Simulation summary

Crystal	Space group	Method	Volume [Å³ per atom]	lab value
CaCP2	R-3m, #166	r²SCAN	27	-
CdCl2-type CdBr2	R-3m	r²SCAN+D3(BJ)	29	-
ZnCd3Te4	P-43m, #215	PET-OMAD-S (machine-learned potential)	33	-
cuprous aluminate	R-3m, #166	AM05	9	volume = 10.04 Å³/atom (diffraction)
brucite MgH2O2	-	PET-MAD-S 1.6+D3(BJ) (machine-learned potential)	8	volume = 8.20 Å³/atom (diffraction)
α-MgH2	P42/mnm	PET-MAD-S 1.6 (machine-learned potential)	10	volume = 10.27 Å³/atom (diffraction)
bcc indium	-	PBEsol	26	In (I4/mmm): volume = 26.14 Å³/atom (diffraction)
alpha-tin	-	PBEsol	35	volume = 34.19 Å³/atom (diffraction)